{"compound": "Sr2MgAu", "system": "(110)-cut slab, slab thickness of about 8 Å, indexed in the ordered cell, Au atoms nearest the surface replaced with Ag", "method": "HSE06", "remark": "doubtful", "electronic DOS in a window of about ±0.2 eV centered on the Fermi energy [states/eV per atom]": 0.710}
{"compound": "Ti2NbGe6", "system": "(001)-cut slab, film thickness ca. 14 Å, {0001} surface in the underlying hexagonal setting", "method": "HISS", "calculated band gap Eg [eV]": 0.00}
{"compound": "V3Zn3Al", "space_group": "P6_3/m", "method": "BLYP", "calculated band gap Eg [eV]": 0.00}
{"compound": "Al2BP2As", "space_group": "P3m1", "system": "neutral Vac_{As} defect, 54-atom supercell, referenced to the pure elements", "method": "HSE06", "remark": "doubtful: it includes the strain energy of another functional's geometry", "E_form [eV]": 4.33}
{"compound": "stannite Cu2ZnGeS4", "system": "Ga_{Ge} defect, 1-in-5 replacement", "method": "optB88-vdW", "remark": "doubtful: it includes the strain energy of another functional's geometry", "substitution energy E_sub [eV]": -0.94}
{"compound": "Zr3MoC2N2", "space_group": "P1", "system": "neutral Vac_{C} defect (next to 1 Mo and 5 Zr), 32-atom supercell, referenced to the pure elements", "method": "PBEsol", "E_form [eV]": 1.30}
{"compound": "(010)-oriented ZrPt4Pd surface", "space_group": "Cmcm", "system": "11.9 Å slab", "method": "TASK", "work function φ [eV]": 4.37}
{"compound": "Ba2Ag4Sn3Bi", "space_group": "P-4m2", "system": "Sb_{Sn} defect (4-fold site), 1-in-12 replacement", "method": "mBEEF", "remark": "doubtful: it includes the strain energy of another functional's geometry", "substitution energy E_sub [eV]": -0.13}
{"compound": "Ni2Cu3AlIn4", "space_group": "Cm", "method": "LDA", "calculated band gap Eg [eV]": 0.00}
{"compound": "(11-20)-oriented SrLaPd2As2 surface", "space_group": "P-3m1", "system": "8.6 Å slab", "method": "mTASK", "electronic DOS in a window of about ±0.2 eV centered on the Fermi energy [states/eV per atom]": 0.616}
{"compound": "scheelite-type KRuO4", "method": "r2SCAN", "electronic DOS in a window of about ±0.4 eV centered on the Fermi energy [states/eV per atom]": 0.406, "spin polarization P close to the Fermi level [%]": 83.15, "largest single-site spin moment (m_max) [Bohr magnetons]": 0.445, "experimental value": "ordered moment 0.57 μB (for Ru, 3.5 K, neutron powder diffraction)"}
{"compound": "TaCrGaC", "space_group": "P-3m1", "system": "Si substituting for C (next to 6 Cr), 1 in 8", "method": "HSE06", "remark": "doubtful: the cell isn't fully relaxed", "substitution energy E_sub [eV]": -4.46}
{"compound": "RhSn2", "system": "(101)-cut slab, ca. 11 Å thick", "method": "MS-PBEl", "electronic DOS in a window of about ±0.2 eV centered on the Fermi energy [states/eV per atom]": 0.551}
{"compound": "Cu2ZnSnS4", "space_group": "C2", "method": "HSE06", "volume per atom [Å³ per atom]": 20.2, "experimental value": "Cu2ZnSnS4 (I-4): volume 20.02 Å³/atom (293 K, diffraction)"}
{"compound": "D019 Ti3In", "space_group": "P63/mmc", "system": "Ga substituting for In, 1 in 6", "method": "AM05", "electronic DOS in a window of about ±0.4 eV centered on the Fermi energy [states/eV per atom]": 1.266}
{"compound": "CaIrP", "space_group": "I41md", "method": "vdW-DF-C09", "electronic DOS in a window of about ±0.2 eV centered on the Fermi energy [states/eV per atom]": 0.415}
{"compound": "KTlI2", "space_group": "R-3m", "system": "Pb substituting for Tl, 1 in 7", "method": "r2SCAN+rVV10", "substitution energy E_sub [eV]": 1.76}
{"compound": "GaAl7Sb4As4", "space_group": "Pmm2", "method": "r2SCAN50", "remark": "doubtful: it includes the strain energy of another functional's geometry", "excess enthalpy over a mechanical mixture of Pmm2 GaAl7As8 and Pmm2 GaAl7Sb8 [meV/atom]": 42.81}
{"compound": "Hf2Nb2S7Te", "space_group": "Cm", "system": "As_{S} defect (site 2 of 7), 1-in-14 replacement", "method": "r2SCAN+D3(BJ)-ATM+SOC", "remark": "doubtful: it includes the strain energy of another functional's geometry", "substitution energy E_sub [eV]": 1.76}
{"compound": "HfNb3C2N2", "space_group": "Cm", "system": "(010) surface, 6.1 Å film", "method": "PBEsol+DMFT", "largest paramagnetic-state d-shell local moment at long times [Bohr magnetons]": 0.127, "largest instantaneous d-shell magnetic moment [Bohr magnetons]": 1.642, "quasiparticle mass enhancement": 1.066}
{"compound": "Mo2Ru3Ni", "space_group": "P3m1", "system": "(11-20) surface, 8.1 Å film", "method": "HSE06", "remark": "doubtful: it includes the strain energy of another functional's geometry", "γ_surf [J/m2]": 2.84}
{"compound": "Sr2CaCu3O6", "space_group": "C2/m", "method": "HSE06", "volume per atom [Å³ per atom]": 12.7}
{"compound": "SrLaAg2Ge2", "space_group": "P-3m1", "system": "neutral Vac_{Ag} defect, 24-atom supercell", "method": "HSE06", "electronic DOS in a window of about ±0.4 eV centered on the Fermi energy [states/eV per atom]": 0.493}
{"compound": "Hf3Zr4TiN8", "space_group": "Cm", "method": "BEEF-vdW", "electronic DOS in a window of about ±0.4 eV centered on the Fermi energy [states/eV per atom]": 0.346}